Calculated properties

| Crystal | Space group | System | measured | Method | Result |
|---|---|---|---|---|---|
| CdP₂Si chalcopyrite | - | under uniaxial strain of -2.4% in the [110] direction | - | DFT (PBEsol) | volume 20.7 Å³/atom |
| AgPt₂Sc₃ | No. 123 | - | - | r2SCAN meta-GGA | density 9.461 g/cm³; mean distance to the nearest neighbour 2.857 Å; lattice constant a 3.324 Å; lattice constant c 10.05 Å; mean distance from the Pt site to its 8 nearest neighbours 2.843 Å |
| Co₈Ta₂TiW | No. 115 | under 8 GPa pressure | - | r2SCAN meta-GGA | lattice constant a 4.696 Å; lattice constant c 6.631 Å; density 12.10 g/cm³; mean distance to the nearest neighbour 2.466 Å; shortest distance from Co to its first shell of neighbours 2.335 Å; longest distance from Co to its first shell of neighbours 2.361 Å |
| CsCl-type CaTe | - | - | CaTe (Fm-3m): volume 31.93 Å³/atom (diffraction) | r2SCAN50 | volume 29.9 Å³/atom |